Computed values

Q: What does GFN1-xTB (tight binding) give for tin germanide (Sn3Ge5) [No. 156]?
A: The volume is 27.3 Å³/atom.

Task: estimate the GGA-PBE result for the Co-Ag-Cu compound Co2Ag3Cu [No. 10] (under 4.5 GPa pressure).
Answer: density of states within about 0.2 eV of the Fermi level 0.879 states/eV per atom, spin polarisation near the Fermi level -66.16 % and largest spin moment on one atom 1.707 μB

Q: What does GGA-PBEsol give for the Ir-Ag-Cu-Al compound IrAg2CuAl2 [No. 115] (under 4 GPa pressure)?
A: The lattice constant a is 4.328 Å, the lattice constant c is 5.423 Å, the density is 8.592 g/cm³, the mean distance to the nearest neighbour is 2.464 Å, the shortest distance from Ag to its first shell of neighbours is 2.452 Å and the longest distance from Ag to its first shell of neighbours is 2.763 Å.

Q: What does r²SCAN give for Ge8S3Se2Te3 [No. 12]?
A: The volume is 23.7 Å³/atom.

Q: What does PET-OMAD-S (machine-learned potential) give for In3Al2As2Sb3 [No. 160]?
A: The volume is 29.6 Å³/atom.

Q: What does GGA-PBEsol give for cesium strontium bromide (CsSrBr3) [No. 8] (remark: doubtful)?
A: The hole mass (harmonic mean over directions) is 1.676 m_e.

Task: estimate the GGA-PBEsol result for TiAlCu2 [P4mm].
Answer: density of states within about 0.2 eV of the Fermi level 0.643 states/eV per atom, mean Fermi velocity 3.620 10⁵ m/s, Drude plasma energy (mean over directions) 4.662 eV, Drude plasma energy (in the basal plane) 4.408 eV, Drude plasma energy (along c) 5.132 eV and resistivity times mean free path, ρλ (mean over directions) 10.11 10⁻¹⁶ Ω m²

Q: What does GFN1-xTB (tight binding) give for modified-fluorite RuO2?
A: The longitudinal speed of sound in a polycrystal is 6.182 km/s, the transverse speed of sound in a polycrystal is 3.239 km/s and the elastic Debye temperature is 505.3 K.
Experiment gives RuO2 (P42/mnm) a Debye temperature of 544 K (single crystal, calorimetric, T^3 term of specific heat down to 2 K).